Sr4Ca4Sn3Ge (space group Pm) by PBEsol → formation enthalpy -0.69 eV/atom
(010)-oriented Tl2BiSbSe4 surface (space group C2/m), 10.5 Å thick by PBEsol → surface energy γ 0.46 J/m2
Bi3SbTe6 (space group Cm) by r2SCAN+rVV10 (remark: doubtful: it includes the strain energy of another functional's geometry) → formation enthalpy -0.23 eV/atom
(001)-oriented indium surface (space group I-43d), 7.3 Å thick by PBEsol (remark: doubtful) → density of electronic states g(E) within roughly 0.2 eV on either side of the Fermi level 0.535 states/eV per atom
SnPtS4 (space group C2/m), isolated sheet, number of layers: 2 by HSE06@PBE → IP 6.71 eV
GeSb2Se4 (space group R-3m), (11-20) surface, 7.7 Å film by r²SCAN (remark: doubtful: it includes the strain energy of another functional's geometry) → surface energy γ -0.38 J/m2
(110)-oriented MnFeB8 surface (space group P2/m), 7.5 Å thick by r²SCAN → density of electronic states g(E) within roughly 0.2 eV on either side of the Fermi level 0.216 states/eV per atom, spin polarisation of the electronic states near the Fermi level 2.78 %, largest atomic spin magnetic moment 0.885 Bohr magnetons
Pt (space group Fm-3m), (110) surface, 9.8 Å film by PBE → surface energy γ 1.84 J/m2; vs experiment: Pt (Fm-3m): mean surface energy 2.28 J/m² (solid at melting point)
HfZr2TiO8 (space group Pm), substitutional bismuth on the titanium site, 1 of 4 replaced by r²SCAN (remark: doubtful) → total spin magnetic moment of the cell 0.995 Bohr magnetons
cobalt, (110)-oriented film, ca. 9 Å thick, outermost cobalt exchanged for nickel by PBEsol → density of electronic states g(E) within roughly 0.2 eV on either side of the Fermi level 1.250 states/eV per atom, spin polarisation of the electronic states near the Fermi level -73.86 %, largest atomic spin magnetic moment 1.666 Bohr magnetons
CrAu4 (space group I4/m) by LDA → density of electronic states g(E) within roughly 0.2 eV on either side of the Fermi level 0.567 states/eV per atom, spin polarisation of the electronic states near the Fermi level 36.78 %, largest atomic spin magnetic moment 3.373 Bohr magnetons; vs experiment: ordered moment 3.2 μB (Au4X structure, for Cr, literature magnetic measurement)
Ge5Si7 (space group P3m1), neutral germanium monovacancy (site 1 of 5), supercell of 36 atoms, under germanium-rich conditions by PBEsol → defect formation energy 3.23 eV